First-principles data

ZrTi$_3$Ge$_4$Si$_4$ (C222, No. 21)
functional: r2SCAN
crystallographic density D$_x$: 5.681 g/cm3
average nearest-neighbour interatomic distance: 2.595 Å
lattice constant a: 8.554 Å
unit-cell parameter b: 8.752 Å
c lattice constant: 4.979 Å
mean nearest-neighbour (NN) distance of titanium for a coordination number of 10: 2.755 Å

rhombohedral NaNbO$_3$ (R3c, No. 161)
functional: PBE
crystallographic density D$_x$: 4.420 g/cm3
average nearest-neighbour interatomic distance: 2.001 Å
lattice constant a: 5.540 Å
c lattice constant: 13.90 Å
mean nearest-neighbour (NN) distance of sodium for a coordination number of 6: 2.495 Å
experiment: a = 5.486, c = 13.73 Å (84 K, diffraction); NaNbO3 (lueshite, Pbcm): density 4.44 g/cm³

GaB3As4 (P-43m)
functional: PBE
crystallographic density D$_x$: 5.148 g/cm3
average nearest-neighbour interatomic distance: 2.171 Å
lattice constant a: 5.061 Å
mean nearest-neighbour (NN) distance of boron for a coordination number of 4: 2.148 Å
mean nearest-neighbour (NN) distance of gallium for a coordination number of 4: 2.335 Å

Sb$_4$SeS$_3$I$_4$ (Pm, No. 6)
functional: PBE+D3(BJ)
crystallographic density D$_x$: 5.523 g/cm3
average nearest-neighbour interatomic distance: 2.738 Å
lattice constant a: 8.490 Å
unit-cell parameter b: 4.069 Å
c lattice constant: 10.18 Å
conventional-cell β: 90.64 deg

Li$_3$AgCl$_4$ (Pm-3m, No. 221)
functional: PBEsol
crystallographic density D$_x$: 3.116 g/cm3
average nearest-neighbour interatomic distance: 2.622 Å
lattice constant a: 5.243 Å
mean nearest-neighbour (NN) distance of lithium for a coordination number of 6: 2.622 Å
mean nearest-neighbour (NN) distance of silver for a coordination number of 6: 2.622 Å

ScInTa2O8 (P2)
functional: r2SCAN
crystallographic density D$_x$: 7.524 g/cm3
average nearest-neighbour interatomic distance: 1.961 Å
lattice constant a: 4.836 Å
unit-cell parameter b: 5.758 Å
c lattice constant: 5.151 Å
conventional-cell β: 91.32 deg

Os$_2$CrFeSb$_6$As$_2$ (Cm, No. 8)
functional: PBEsol
crystallographic density D$_x$: 9.600 g/cm3
average nearest-neighbour interatomic distance: 2.514 Å
lattice constant a: 11.53 Å
unit-cell parameter b: 6.279 Å
c lattice constant: 8.624 Å
conventional-cell β: 130.7 deg

Bi2SnGeO7 (Imma)
functional: PBE
crystallographic density D$_x$: 8.229 g/cm3
average nearest-neighbour interatomic distance: 2.067 Å
lattice constant a: 7.437 Å
unit-cell parameter b: 7.441 Å
c lattice constant: 10.52 Å
mean nearest-neighbour (NN) distance of tin for a coordination number of 6: 2.095 Å

Pb$_2$SiGeSn$_2$ (P3m1, No. 156)
functional: PBEsol
crystallographic density D$_x$: 6.517 g/cm3
average nearest-neighbour interatomic distance: 2.695 Å
lattice constant a: 4.456 Å
c lattice constant: 11.15 Å
mean nearest-neighbour (NN) distance of silicon for a coordination number of 4: 2.689 Å
mean nearest-neighbour (NN) distance of lead for a coordination number of 4: 2.793 Å

WMoS$_4$ (Cmmm, No. 65)
functional: r2SCAN
crystallographic density D$_x$: 6.118 g/cm3
average nearest-neighbour interatomic distance: 2.376 Å
lattice constant a: 8.251 Å
unit-cell parameter b: 8.252 Å
c lattice constant: 3.253 Å
mean nearest-neighbour (NN) distance of sulfur for a coordination number of 3: 2.385 Å

YTaBr$_8$ (P2, No. 3)
functional: PBE+D3(BJ)
crystallographic density D$_x$: 4.641 g/cm3
average nearest-neighbour interatomic distance: 2.552 Å
lattice constant a: 6.560 Å
unit-cell parameter b: 7.790 Å
c lattice constant: 6.605 Å
conventional-cell β: 105.5 deg

Cr$_5$NbC$_6$ (Pmmm, No. 47)
functional: PBEsol
crystallographic density D$_x$: 6.703 g/cm3
average nearest-neighbour interatomic distance: 2.028 Å
lattice constant a: 2.923 Å
unit-cell parameter b: 4.150 Å
c lattice constant: 8.678 Å
mean nearest-neighbour (NN) distance of chromium for a coordination number of 6: 2.050 Å

InGaAl₄N₆ (Cm, no. 8)
functional: PBEsol
crystallographic density D$_x$: 4.585 g/cm3
average nearest-neighbour interatomic distance: 1.912 Å
lattice constant a: 16.68 Å
unit-cell parameter b: 3.182 Å
c lattice constant: 5.138 Å
conventional-cell β: 90.16 deg

RuOs$_3$GeSn$_3$ (P1, No. 1)
functional: PBEsol
crystallographic density D$_x$: 13.87 g/cm3
average nearest-neighbour interatomic distance: 2.559 Å
lattice constant a: 5.082 Å
unit-cell parameter b: 5.085 Å
c lattice constant: 5.104 Å
mean nearest-neighbour (NN) distance of ruthenium for a coordination number of 13: 2.908 Å

scheelite ZrGeO$_4$
functional: PBE
crystallographic density D$_x$: 5.863 g/cm3
average nearest-neighbour interatomic distance: 1.855 Å
lattice constant a: 4.913 Å
c lattice constant: 10.70 Å
mean nearest-neighbour (NN) distance of zirconium for a coordination number of 8: 2.224 Å
experiment: a = 4.87, c = 10.57 Å (scheelite type)

In$_2$Ga$_2$AsPSb$_2$ (Cm, No. 8)
functional: PBEsol
crystallographic density D$_x$: 5.399 g/cm3
average nearest-neighbour interatomic distance: 2.538 Å
lattice constant a: 15.84 Å
unit-cell parameter b: 4.251 Å
c lattice constant: 7.397 Å
conventional-cell β: 117.4 deg

ScGaO3 (R3c)
functional: PBEsol
crystallographic density D$_x$: 5.087 g/cm3
average nearest-neighbour interatomic distance: 1.960 Å
lattice constant a: 5.172 Å
c lattice constant: 13.76 Å
mean nearest-neighbour (NN) distance of gallium for a coordination number of 6: 2.022 Å

CoIr$_2$Ni$_5$Si$_8$ (Pm, No. 6)
functional: r2SCAN
crystallographic density D$_x$: 7.971 g/cm3
average nearest-neighbour interatomic distance: 2.288 Å
lattice constant a: 7.830 Å
unit-cell parameter b: 3.282 Å
c lattice constant: 7.834 Å
conventional-cell β: 95.70 deg

Hf$_5$Zr$_3$C$_2$N$_6$ (Pm, No. 6)
functional: r2SCAN
crystallographic density D$_x$: 11.06 g/cm3
average nearest-neighbour interatomic distance: 2.261 Å
lattice constant a: 5.606 Å
unit-cell parameter b: 3.235 Å
c lattice constant: 10.72 Å
conventional-cell β: 100.1 deg

In$_2$Al$_2$AsPSb$_2$ (Pm, No. 6)
functional: PBE
crystallographic density D$_x$: 4.523 g/cm3
average nearest-neighbour interatomic distance: 2.537 Å
mean nearest-neighbour (NN) distance of arsenic for a coordination number of 4: 2.630 Å
mean nearest-neighbour (NN) distance of phosphorus for a coordination number of 4: 2.569 Å

GaBAl6P8 (P1)
functional: r2SCAN
crystallographic density D$_x$: 2.646 g/cm3
average nearest-neighbour interatomic distance: 2.246 Å
lattice constant a: 6.550 Å
unit-cell parameter b: 7.580 Å
c lattice constant: 7.583 Å
mean nearest-neighbour (NN) distance of gallium for a coordination number of 4: 2.360 Å

In$_2$GaAlSb$_2$As$_2$ (Pmm2, No. 25)
functional: LDA
crystallographic density D$_x$: 5.380 g/cm3
average nearest-neighbour interatomic distance: 2.558 Å
lattice constant a: 4.257 Å
unit-cell parameter b: 8.609 Å
c lattice constant: 6.061 Å
mean nearest-neighbour (NN) distance of antimony for a coordination number of 4: 2.688 Å

Ca2PbTiO6 (I4/m)
functional: PBEsol
crystallographic density D$_x$: 5.761 g/cm3
average nearest-neighbour interatomic distance: 2.057 Å
lattice constant a: 5.543 Å
c lattice constant: 8.091 Å
mean nearest-neighbour (NN) distance of calcium for a coordination number of 8: 2.606 Å

CdZn$_5$S$_4$Se$_2$ (Cm, No. 8)
functional: PBEsol
crystallographic density D$_x$: 4.776 g/cm3
average nearest-neighbour interatomic distance: 2.355 Å
lattice constant a: 12.97 Å
unit-cell parameter b: 3.886 Å
c lattice constant: 11.06 Å
conventional-cell β: 115.2 deg

Mo$_2$AsP$_3$ (Cm, No. 8)
functional: PBEsol
crystallographic density D$_x$: 6.674 g/cm3
average nearest-neighbour interatomic distance: 2.423 Å
lattice constant a: 8.592 Å
unit-cell parameter b: 3.164 Å
c lattice constant: 7.505 Å
conventional-cell β: 118.7 deg

Al$_2$InGa$_3$As$_6$ (P31m, No. 157)
functional: PBEsol
crystallographic density D$_x$: 4.821 g/cm3
average nearest-neighbour interatomic distance: 2.471 Å
lattice constant a: 7.020 Å
c lattice constant: 6.678 Å
mean nearest-neighbour (NN) distance of indium for a coordination number of 4: 2.614 Å
mean nearest-neighbour (NN) distance of aluminum for a coordination number of 4: 2.449 Å

Ni$_3$Fe$_4$Pd$_2$Co$_3$ (P321, No. 150)
functional: PBE
crystallographic density D$_x$: 9.049 g/cm3
average nearest-neighbour interatomic distance: 2.542 Å
lattice constant a: 4.485 Å
c lattice constant: 8.313 Å
mean nearest-neighbour (NN) distance of iron for a coordination number of 12: 2.573 Å
mean nearest-neighbour (NN) distance of palladium for a coordination number of 12: 2.578 Å

NaLiMg$_2$V$_2$O$_8$ (Amm2, No. 38)
functional: PBE
crystallographic density D$_x$: 3.117 g/cm3
average nearest-neighbour interatomic distance: 1.825 Å
lattice constant a: 6.591 Å
unit-cell parameter b: 5.680 Å
c lattice constant: 8.777 Å
mean nearest-neighbour (NN) distance of lithium for a coordination number of 4: 2.136 Å

CsRbSnBr$_6$ (F-43m, No. 216)
functional: PBEsol
crystallographic density D$_x$: 4.405 g/cm3
average nearest-neighbour interatomic distance: 2.880 Å
lattice constant a: 10.72 Å
mean Br NN distance: 2.620 Å

MgCdGe2O6 (R3)
functional: PBEsol
crystallographic density D$_x$: 5.951 g/cm3
average nearest-neighbour interatomic distance: 1.932 Å
lattice constant a: 5.059 Å
c lattice constant: 14.28 Å
mean nearest-neighbour (NN) distance of germanium for a coordination number of 6: 1.920 Å

CdHgSe2 (P-4m2)
functional: PBE
crystallographic density D$_x$: 6.445 g/cm3
average nearest-neighbour interatomic distance: 2.695 Å
mean nearest-neighbour (NN) distance of mercury for a coordination number of 4: 2.713 Å
mean nearest-neighbour (NN) distance of cadmium for a coordination number of 4: 2.689 Å

Al$_4$PSb$_3$ (I-42m, No. 121)
functional: PBEsol
crystallographic density D$_x$: 3.906 g/cm3
average nearest-neighbour interatomic distance: 2.500 Å
lattice constant a: 5.991 Å
c lattice constant: 11.94 Å
mean nearest-neighbour (NN) distance of antimony for a coordination number of 4: 2.660 Å